Task: estimate the HISS result for Ni<sub>2</sub>AuZn in P4/mmm, #123 (at 2.5 GPa) (remark: doubtful: the cell isn't fully relaxed).
Answer: net magnetic moment 0.50 μB/atom

Task: estimate the r2SCAN+D3(BJ) result for CaCu<sub>3</sub>O<sub>4</sub> in Cmmm, #65 (-1.5% uniaxial strain along [010], other dimensions held).
Answer: net magnetic moment 0.12 μB/atom

Task: estimate the PBEsol+SOC result for CaCrRh2 in P4/mmm (at 3 GPa).
Answer: net magnetic moment 0.51 μB/atom

Task: estimate the rVV10 result for Np<sub>2</sub>Se<sub>5</sub> in P4<sub>2</sub>/nmc, #137 (remark: doubtful: the k-mesh, or the interpolation on it, may be too coarse).
Answer: net magnetic moment 0.91 μB/atom

Q: What does PBEsol+SOC give for Mn<sub>2</sub>HgC in R-3m, #166 (spins parallel)?
A: The net magnetic moment is 1.06 μB/atom.

Task: estimate the DFT-HSE06 result for PtNi<sub>3</sub>Cu<sub>2</sub> in P-3m1, #164.
Answer: net magnetic moment 0.49 μB/atom

Task: estimate the DFT-PBEsol result for RuCoSi in P4/nmm, #129 (-1.5% biaxial strain in the (001) plane).
Answer: net magnetic moment 0.17 μB/atom

Task: estimate the vdW-DF2 result for Ni<sub>5</sub>Cu<sub>7</sub> in P3m1, #156.
Answer: net magnetic moment 0.13 μB/atom

Task: estimate the DFT-HSE06 result for MnCdS<sub>2</sub> in P-4m2, #115 (on the lattice of MnCoS2).
Answer: net magnetic moment 1.25 μB/atom

Task: estimate the DFT-PBEsol result for FePt<sub>3</sub>Ni<sub>12</sub> in P4/mmm, #123.
Answer: net magnetic moment 0.72 μB/atom

Measurements on Co2B (I4/mcm) find a saturation moment per atom of 0.5222 μB (single crystal, easy-axis spontaneous magnetization from Arrott-Belov plots).
Q: What does PBEsol+SOC give for Co2B in I4/mcm (spins ferromagnetic)?
A: The net magnetic moment is 0.59 μB/atom.

Task: estimate the DFT-PBEsol result for Cu<sub>3</sub>As<sub>2</sub>O<sub>8</sub> in P-1, #2 (-2.25% uniaxial strain along [100]) (remark: not the ground state).
Answer: net magnetic moment 0.18 μB/atom